Calculated properties

formula & symmetry & system & theory & remark & calculated band gap [eV] & experimental value \\
\hline
Cs$_{2}$PdTe$_{2}$ & Immm & - & DFT-PBEsol & - & 0.72 & - \\
Cu2ZnSnS4 & I-42m & - & r2SCANh & - & 1.07 & - \\
NaAgHgGeSSe$_{3}$ & P1 & (010) biaxial strain, ε = -1% & v2-sregTM & - & 0.52 & - \\
zinc-blende GaAs & F-43m & - & DFT-HSE06 & - & 1.39 & band gap 1.43 eV (zincblende) \\
InAl$_{2}$As$_{3}$ & Imm2 & under an applied pressure of 1 GPa & PBEsol0 & - & 2.55 & - \\
TaRhP & P$\bar{6}$2m & - & DFT-HSE06 & - & 0.00 & TaRhP (C37 (Co2Si type), Pnma): band gap 0 eV (a metal, no gap) \\
SrMn$_{2}$As$_{2}$ & P$\bar{3}$m1 & - & MS0 & not the ground state; doubtful: it relaxed to a cell whose proportions differ from the given one's by over 8% & 0.00 & - \\
Lu & P63/mmc & +2% biaxial strain in the (11-20) plane & DFT-PBEsol & - & 0.00 & unstrained Lu (P63/mmc): band gap 0 eV (a metal, no gap) \\
GeS (germanium(II) sulfide) & P3m1 & (0001) biaxial strain, ε = -1% & DFT-HSE06 & - & 1.17 & unstrained GeS (Pnma): band gap 1.8 eV (300 K) \\
V$_{4}$AuSiC$_{2}$ & P$\bar{6}$m2 & - & DFT-r2SCAN & - & 0.00 & - \\
Li2HgSnSeTe3 & Cm & +0.8% uniaxial strain along [010] & evGW@r2SCAN & - & 1.58 & - \\
BaAl$_{2}$B$_{2}$O$_{7}$ & R32 & - & DFT-HSE06 & - & 6.38 & optical gap 6.19 eV \\
Zn$_{7}$Se$_{3}$Te$_{4}$ & R3m & - & DFT-r2SCAN & - & 1.00 & - \\
ZnHfO$_{3}$ & R3c & ε_[1$\bar{1}$00] = -0.75%, uniaxial & DFT-HSE06 & - & 5.39 & - \\
3C-carborundum & F$\bar{4}$3m & - & rev-vdW-DF2 & - & 1.60 & band gap 2.4 eV (3C, zincblende, 298 K) \\
MoPtNi$_{2}$ & I4/mmm & - & DFT-r2SCAN & - & 0.00 & - \\